formula & space group & case & method & remark & computed bandgap [eV] & experimental value \\
\hline
tetragonal Fe$_{2}$NpSi$_{2}$ & I4/mmm & +4.5% biaxial strain in (001), no Poisson relaxation & LDA (VWN) & - & 0.00 & - \\
orthorhombic Al$_{2}$In$_{3}$N$_{4}$As & Imm2 & +1.6% biaxial strain in (001), no Poisson relaxation & r2SCAN & - & 0.00 & - \\
Ba2UMnS6 & Fm-3m & - & r2SCAN+SOC & - & 0.27 & - \\
tetragonal Cu$_{3}$CoMg$_{4}$ & P4/mmm & - & LDA & - & 0.00 & - \\
rhombohedral Rh$_{4}$Sb$_{4}$SeS$_{3}$ & R3 & (0001) biaxial strain, ε = -1.5% & HSE06 & - & 1.39 & - \\
rhombohedral CuAgCl$_{6}$ & R-3 & P = 4.5 GPa & HSE06 & doubtful & 0.34 & - \\
monoclinic Cu$_{2}$SiS$_{3}$ & Cc & - & r2SCAN0 & - & 3.46 & band gap 2.56 eV (powder) \\
monoclinic AlPd$_{3}$PtIr$_{3}$ & C2/c & - & PBEsol & - & 0.00 & - \\
orthorhombic GaAlLi$_{2}$K$_{4}$P$_{4}$ & I222 & (001) biaxial strain, ε = +1.5% & LDA & - & 1.43 & - \\
orthorhombic In$_{4}$NAs$_{3}$ & Pmm2 & +1.5% biaxial strain in (001), no Poisson relaxation & HSE06 & - & 0.00 & - \\
hexagonal Al$_{9}$Co$_{2}$Sr & P6/mmm & - & PBEsol+SOC & - & 0.00 & band gap 0 eV (a metal, no gap) \\
monoclinic Bi$_{2}$Ru$_{6}$Ti$_{4}$SbAs & Cm & (001) biaxial strain, ε = -2% & HSE06 & - & 0.70 & - \\